formula; space group; case; experimental value; method; remark; result
tetragonal BaO2; I4/mmm, tetragonal; -; volume = 16.52 Å³/atom (diffraction); DFT-LDA; -; atomic volume 15.4 Å^3/atom
Ba2CoAuN; P4/mmm, tetragonal; pressurized to 4.5 GPa; -; PET-OMat-S (machine-learned potential); -; softest optical mode frequency at q = 0 (negative if unstable) 38.32 cm^-1
Ta4RuCo; I422, tetragonal; -; -; HSE06 hybrid DFT; without LO-TO splitting; maximum zone-center phonon frequency (no LO-TO splitting) 304 cm^-1
TiNbMoSi6; P2, monoclinic; -; -; r2SCAN meta-GGA; -; ρ(300 K) 32.5 uOhm cm